Q: What does HSEsol give for Na3As [No. 225]?
A: The computed smallest direct gap is 0.815 eV.

Task: estimate the DFT-LDA result for a two-dimensional crystal of WMoS4 (+1% in-plane biaxial strain).
Answer: computed smallest direct gap 1.602 eV

Task: estimate the PBE0@PBE result for cubic perovskite PbSnO3.
Answer: computed smallest direct gap 5.057 eV
When PbSnO3 (Fd-3m) is measured, the band gap is 2.8 eV (powder, UV-vis diffuse reflectance).

Q: What does HSE06 hybrid DFT give for MgCdPb2O4 [No. 99]?
A: The computed smallest direct gap is 2.662 eV.

Task: estimate the AM05 result for MgZn3O4 [P3m1].
Answer: computed smallest direct gap 1.290 eV
In experiments on Mg0.25Zn0.75O (alloy, wurtzite, P63mc), the band gap is 3.8 eV (film, 300 K, optical absorption).

Task: estimate the DFT-LDA result for Cs4HfSnCl12 [No. 166].
Answer: computed smallest direct gap 2.407 eV

Q: What does PBE+D3 give for In6Te2Se3S [No. 8]?
A: The computed smallest direct gap is 0.331 eV.

Task: estimate the PBE+D3(BJ) result for Sb2Te3 [No. 62] (uniaxial [001] strain of +2.4%).
Answer: computed smallest direct gap 0.459 eV